Computed values

Calculations on orthorhombic Fe1 Mg2 N4 P1 [Fmm2, no. 42] with optB86b-vdW yield a net magnetization of 0.00 μ_B/atom.
When Al1 Ir1 U1 (P-62m) is measured, the saturation moment per atom is 0.32 μB (magnetization). Calculations on hexagonal Al1 Ir1 U1 [P-62m, no. 189] with PBEsol+SOC yield a net magnetization of 0.42 μ_B/atom.
Calculations on orthorhombic In1 Mo1 O4 [Cmmm, no. 65] with DFT-HSE06 yield a net magnetization of 0.17 μ_B/atom.
With AM05, we obtain for CsCl-type TiAu (at 5 GPa) a net magnetization of 0.00 μ_B/atom.
With AM05, we obtain for Co2IrNi3Ga2 [P-4m2] a net magnetization of 0.54 μ_B/atom.
Calculations on cubic Al1 Fe1 Os1 Ti1 [F-43m, no. 216] with WC yield a net magnetization of 0.22 μ_B/atom.
With LAK, we obtain for V2WFe2 [R-3m] (remark: doubtful) a net magnetization of 0.59 μ_B/atom.
Calculations on VBiO3 [Pm-3m] with DFT (LDA) (remark: not the ground state) yield a net magnetization of 0.00 μ_B/atom.
With DFT-r2SCAN, we obtain for orthorhombic Al1 Co6 Sn5 [Cmmm, no. 65] a net magnetization of 0.44 μ_B/atom.
With TM, we obtain for orthorhombic Ir1 Nb2 O8 Ru1 [Imm2, no. 44] (+1.5% biaxial strain in the (001) plane) a net magnetization of 0.08 μ_B/atom.
With optPBE-vdW, we obtain for NiAlCl6 [C2/m] a net magnetization of 0.12 μ_B/atom.
Calculations on cubic Ba2 Mo1 O6 W1 [Fm-3m, no. 225] with DFT-r2SCAN yield a net magnetization of 0.20 μ_B/atom.
Calculations on ZrV3S5Te3 [P3m1] with rev-vdW-DF2 yield a net magnetization of 0.18 μ_B/atom.
With DFT-HSE06, we obtain for orthorhombic Cr1 Hf2 N4 Ti1 [Imma, no. 74] a net magnetization of 0.23 μ_B/atom.
Calculations on Ba2RuCoO6 [Fm-3m] with DFT (LDA) yield a net magnetization of 0.50 μ_B/atom.
Calculations on MnPtSe3S [Pm] (spins 120° spiral) with rev-vdW-DF2 yield a net magnetization of 0.00 μ_B/atom.